Lattice constant a: calculated and measured

### rutile TaO2 (P42/mnm)
| source | value | notes |
|---|---|---|
| experiment | 4.709 Å | tetragonal |
| experiment | 4.71 Å | rutile |
| r2SCAN meta-GGA | 4.968 Å | calculated |
| DFT-LDA | 4.915 Å | calculated |
| DFT (PBE) | 4.997 Å | calculated |
| DFT (PBEsol) | 4.957 Å | calculated |

### PrAlH6 (R-3m)
| source | value | notes |
|---|---|---|
| experiment | 6.411 Å | powder, diffraction refinement |
| DFT (PBEsol) | 6.278 Å | calculated |

### HgIn (R-3m)
| source | value | notes |
|---|---|---|
| experiment | 3.572 Å | diffraction |
| experiment | 3.576 Å | diffraction |
| experiment | 3.592 Å | diffraction |
| DFT (PBE) | 3.682 Å | calculated |
| DFT (PBEsol) | 3.57 Å | calculated |

### SrMgIn3 (I-4m2)
| source | value | notes |
|---|---|---|
| experiment | 4.689 Å | single crystal, single-crystal X-ray diffraction |
| r2SCAN meta-GGA | 4.701 Å | calculated |

### Be15Zr6Co8 (Fm-3m)
| source | value | notes |
|---|---|---|
| experiment | 11.1 Å | G phase, Mg6Cu16Si7 type |
| DFT (PBE) | 10.99 Å | calculated |

### Au (Fm-3m)
| source | value | notes |
|---|---|---|
| experiment | 4.079 Å | fcc, 298 K, X-ray diffraction |
| experiment | 4.08 Å | fcc |
| DFT (PBE) | 4.156 Å | calculated |
| vdW-DF3-opt2 | 4.122 Å | calculated |
| PBE0 | 4.129 Å | calculated |
| DFT-LDA | 4.047 Å | calculated |
| HSE06 hybrid DFT | 4.126 Å | calculated |
| SCAN | 4.092 Å | calculated |
| r2SCAN meta-GGA | 4.126 Å | calculated |
| DFT (PBEsol) | 4.082 Å | calculated |

### HfPtAl (P-62c)
| source | value | notes |
|---|---|---|
| experiment | 7.092 Å | polycrystal, X-ray powder diffraction |
| r2SCAN meta-GGA | 7.1 Å | calculated |

### vacancy-ordered double perovskite Cs2HfBr6 (Fm-3m)
| source | value | notes |
|---|---|---|
| experiment | 10.91 Å | K2PtCl6 type |
| DFT (PBEsol) | 10.79 Å | calculated |
| HSE06 hybrid DFT | 11.14 Å | calculated |
| r2SCAN meta-GGA | 10.97 Å | calculated |